Within r2SCAN+SOC, MnNi2Al in Fm-3m is found to have a net magnetic moment μ of 1.17 μB per atom.

Within BEEF-vdW, Ti2Au3 in P4/nmm is found to have a net magnetic moment μ of 0.10 μB per atom.

Within r²SCAN, MnGe in P2₁3, #198 (at 10 GPa) is found to have a net magnetic moment μ of 1.09 μB per atom. Measurements on MnGe (B20, P213) at ambient pressure find a saturation moment per atom of 0.95 μB (in a saturating field, 5 K, approximate; field-induced technical saturation above about 13 T, helimagnet, magnetization curves).

MnFeCoSn in Pmmm, #47 (on the lattice of MnCoRuSn) was studied in r²SCAN, where its net magnetic moment μ equals 1.85 μB per atom. Experiment gives unstrained MnFeCoSn (alloy, F-43m) a saturation moment per atom of 1.01 μB (SQUID magnetometry).

Within GGA-PBEsol, CoAl in Pmmn, #59 is found to have a net magnetic moment μ of 0.05 μB per atom.

NiGa₂Se₄ in P4̄2m, #111 was studied in SCAN+rVV10, where its net magnetic moment μ equals 0.29 μB per atom.

Ni₄SnSiO₈ in F4̄3m, #216 (at 4 GPa) was studied in LDA+U, where its net magnetic moment μ equals 0.57 μB per atom.

Within mTASK, Rb2VBr4I2 in C2/m is found to have a net magnetic moment μ of 0.11 μB per atom.